We ran DFT-PBEsol on Hf3MgS6 (C2/m) (wavelength: 633, thickness: 10) and found that its redness a* is -12, its yellowness b* is -12, its chroma C* is 17, its share of sunlight that a flat surface absorbs is 61 %, its transmittance of daylight through a film 10 nm thick is 64 % and its width of the hyperbolic range of photon energy is 0.68 eV. When Y3Si (Pnma) is calculated with a learned potential, quasi-harmonic to first order, on a structure that the potential relaxed and DFT didn't, the mean linear thermal expansion at 300 K by a learned potential is 11.0 10⁻⁶/K, the mean linear thermal expansion from 300 to 1000 K by a learned potential is 11.4 10⁻⁶/K, the mean Grüneisen parameter at 300 K by a learned potential is 1.27, the thermal pressure coefficient at 300 K by a learned potential is 1.82 MPa/K, the thermal expansion along a at 300 K by a learned potential is 8.6 10⁻⁶/K and the thermal expansion along b at 300 K by a learned potential is 14.1 10⁻⁶/K. When InZr (P4/mmm) is calculated with DFT (r2SCAN), the phonon-limited resistivity at 300 K along the best direction is 12.18 μΩ cm, the ratio of the highest to the lowest resistivity by direction is 2.51, the phonon-limited resistivity at 77 K by Ziman's formula in r2SCAN is 2.62 μΩ cm, the rise of the phonon-limited resistivity with temperature at 300 K in r2SCAN is 0.36 % per K, the Drude lifetime of the electrons at 300 K in r2SCAN is 12.6 fs and the plasma energy in r2SCAN is 5.05 eV. We ran hybrid DFT (HSE06) on copper chromite (CuCr2O4) (I4_1/amd) and found that its largest atomic moment is 2.43 μB, its magnetisation is 0.00 T and its lead of parallel spins over the best other order is -11 meV per magnetic atom. Measurements on CuCr2O4 (I41/amd) find an ordered moment of 2.61 μB (for Cr, the total of its ferrimagnetic and antiferromagnetic components, at 2 K, by neutron diffraction, on a powder) and a saturation moment per atom of 0.071 μB (tetragonal spinel (c/a < 1), approximate).